Simulation summary

Calculations on the (10-10) surface of nickeline (NiAs) (P63/mmc) (15.6 Å film) with r2SCAN meta-GGA yield an electron work function of 5.03 eV. Calculations on Hf₂LaNaO₆ (I-42m, #121) with DFT (PBEsol) yield a formation energy from the elements of -3.36 eV atom⁻¹. With DFT-LDA, we obtain for Zr3Pd4Si2 (P-62m) (remark: doubtful: it includes the strain energy of another functional's geometry) a formation energy from the elements of -0.89 eV atom⁻¹. Calculations on HfSnSi2O8 (Immm) with DFT (PBEsol) yield a mean atomic volume of 10.0 A^3/atom. With DFT (PBEsol), we obtain for a Sn substitutional on Al (SnAl) (site 5 of 8) in Al₈AsP₇ (Cm, #8) (6.25% Sn substitution) a cell length a of 13.43 Å, a b of 3.878 Å, a c lattice constant of 13.41 Å, an average bond length at the dopant site (4 nearest neighbors) of 2.586 Å and a change in average atomic volume of 0.815 %. Calculations on a neutral Al monovacancy (VAl) (next to 8 Al and 4 W) in Al₆NbW (P4/mmm, #123) (32-atom cell, chemical potentials of the pure elements) with PET-OMAD-S (machine-learned potential) yield a formation energy of 1.05 eV. With DFT (PBEsol), we obtain for the (11-20) surface plane of Cd₂IP (R3m, #160) (d_slab = 4.3 Å) an IP of 5.70 eV. Calculations on a Br substitutional on Se (BrSe) (site 2 of 2) in NaPt₂Se₃ (P6₃mc, #186) (1 of 12 replaced) with DFT (PBEsol) yield a cell length a of 7.440 Å, a c lattice constant of 11.28 Å, an average bond length at the dopant site (3 nearest neighbors) of 2.651 Å and a change in average atomic volume of 0.433 %. Calculations on the (11-20) surface plane of Pb₃Si₅ (R3m, #160) (d_slab = 6.4 Å) with DFT (PBE) yield an average nearest-neighbor distance of 2.546 Å, a distance between the top and bottom atomic planes of the slab of 5.247 Å and a shortest interatomic contact of 2.310 Å. Calculations on the (101) surface plane of ClOY (P4/nmm, #129) (d_slab = 13.2 Å) with HSE06@PBE yield an IP of 7.32 eV. With PW91, we obtain for the (100) surface plane of B27 SiTi (d_slab = 9.7 Å) a D(E) averaged from about 0.2 eV below to about 0.2 eV above E_F of 0.538 states/eV per atom. With r2SCAN+D3(BJ), we obtain for a sheet of NbS₄W (Cm, #8) (2L) an electron work function of 6.09 eV. With LAK, we obtain for the (001) surface plane of NiO₄W (P2/c, #13) (d_slab = 5.0 Å) (remark: doubtful: it includes the strain energy of another functional's geometry) a surface energy of 1.19 J/m^2. Experimentally, YAuPb (F-43m) has a volume of 25.39 Å³/atom (diffraction). With PET-MAD-S 1.6 (machine-learned potential), we obtain for YAuPb (F-43m) a mean atomic volume of 26.2 A^3/atom. With MACE-MPA-0 (machine-learned potential), we obtain for FeO₆Sn₂Ta (Fm-3m, #225) (remark: not the ground state) a frequency of the highest optical mode at Γ in the computed cell of 760.5 cm⁻¹. With DFT-LDA, we obtain for a neutral Li interstitial (Liᵢ) in GeSi₇ (R3m, #160) (biaxially strained by +1% in the (0001) plane ({111} in cubic notation), cell of 32 atoms, elemental reference states) a formation energy of 0.01 eV. Calculations on the (100) surface plane of Ge₃Mg₂O₈ (C2/m, #12) (d_slab = 14.6 Å) with r2SCAN meta-GGA yield a theoretical electronic band gap of 3.94 eV. With DFT (PBEsol), we obtain for the (010) surface of InGa2As3 (Imm2) (18.7 Å film) an IP of 4.80 eV. Calculations on the (001) surface plane of HfO₄Sn (P2₁/m, #11) (d_slab = 13.6 Å) with DFT-LDA (remark: doubtful: it includes the strain energy of another functional's geometry) yield a surface energy of 1.49 J/m^2. When Ta (Im-3m) is measured, the bulk modulus is 196.3 GPa. With r2SCAN meta-GGA, we obtain for body-centered cubic Ta a B_0 of 202 GPa. Calculations on a sheet of BiSbSeTe2 (C2/m) (2 layers) with PBE+D3(BJ) yield an average nearest-neighbor distance of 2.988 Å, a height difference Δz between the highest and lowest atoms of 17.07 Å and a mean spacing of neighbouring layers of 9.896 Å. Calculations on a neutral C interstitial in Hf3ZrTi2N6 (P2/m) (24-atom cell) with DFT (PBEsol) yield a D(E) averaged from about 0.4 eV below to about 0.4 eV above E_F of 0.317 states/eV per atom. In experiments on bulk CrSb (P63/mmc), the band gap is 0 eV (metallic, no gap). With DFT-LDA, we obtain for the (10-10) surface plane of NiAs-type CrSb (d_slab = 10.3 Å) a theoretical electronic band gap of 0.00 eV. Experiment gives AsGa (F-43m) a band gap of 1.4 eV (zincblende). Calculations on AsGa with HSE06@PBE yield a theoretical electronic band gap of 1.25 eV. Experimentally, MgO2Zn (alloy, P63mc) has a band gap of 4.5 eV (film). With PBE0, we obtain for MgO₂Zn (P3m1, #156) a theoretical largest gap near E_F of 3.971 eV and a theoretical energy separation between the highest filled and lowest empty states of 3.971 eV. Calculations on the (110) surface plane of B₆Ca (Pm-3m, #221) (d_slab = 11.7 Å) with r2SCAN meta-GGA yield a surface energy of 3.14 J/m^2. Calculations on FeNi₂Pd (I4/mmm, #139) with MACE-MPA-0 (machine-learned potential) yield a formation energy from the elements of -0.04 eV atom⁻¹. Calculations on AsCa₂Cd₂I₂Sb (Fmm2, #42) with DFT (PBE) yield a theoretical electronic band gap of 1.11 eV. With DFT (PBE), we obtain for a sheet of AlGa₅Se₆ a cell length a of 6.603 Å and a height difference Δz between the highest and lowest atoms of 4.847 Å. Calculations on AlIn3P2AsSb (Cm) with DFT (PBE) (remark: doubtful: it includes the strain energy of another functional's geometry) yield an alloy formation enthalpy from the Pm parent compounds In₄P₂AsSb and Al₄P₂AsSb of 10.39 meV atom⁻¹. With DFT (PBEsol), we obtain for a neutral Hf monovacancy (VHf) in a sheet of HfSSe (in-plane strain ε_xx = ε_yy = +2.4%, 36 atoms per cell) a height difference Δz between the highest and lowest atoms of 3.058 Å, an average outward displacement of the defect's nearest neighbors of 0.170 Å and a maximum host-atom displacement Δr_max of 0.437 Å. Calculations on a Ta substitutional on Ti (TaTi) in Al₃Ti (C2/m, #12) (1 of 8 replaced) with r2SCAN meta-GGA (remark: doubtful: it includes the strain energy of another functional's geometry) yield a substitution energy of 0.59 eV.